Computed values

Calculations on VCu3O4 [No. 31] with r2SCAN (remark: without LO-TO splitting) yield a highest Γ-point phonon frequency of 735 1/cm.
With r2SCAN+rVV10, we obtain for PdK3As [No. 63] a volume of 33.2 Å^3/atom.
With r2SCAN, for the best-conducting or the mean polarisation, we obtain for Al2Ba3Ge2 [No. 71] a lowest plasmon energy (best-conducting or mean polarization) of 0.63 eV.
Calculations on RbLuO2 [I-42d] with r2SCAN yield an εs of 7.5.
Calculations on Ti2B2C [R-3m] with PBEsol yield a resistivity ρ at 300 K of 6.1 μΩ-cm.
With r2SCAN+rVV10, we obtain for Hg3O6S [No. 160] a volume of 14.8 Å^3/atom. Experimentally, Hg3O6S (P31) has a volume of 14.37 Å³/atom (diffraction).
Calculations on Cr2HgMgO8 [No. 12] with G0W0 from r2SCAN (with r2SCAN's spin-orbit coupling added) yield a computed min. direct gap (G0W0, incl. SOC) of 3.68 eV and a computed difference between the direct and fundamental band gaps (G0W0+SOC) of 0.17 eV.
With r2SCAN+rVV10, we obtain for GaTi2N [No. 194] a solar-weighted absorptance of a planar surface of 45 %, a −ε1/ε2 at 1550 nm of 0.00, a reflectivity R(λ = 1550 nm) of 60 %, a light transmittance τv of a layer of thickness 10 nm under daylight illumination of 19 %, a polarization-dependent reflectance difference (1550 nm) of 3 points and a second-largest principal plasma energy ħω_p as a fraction of the largest of 1.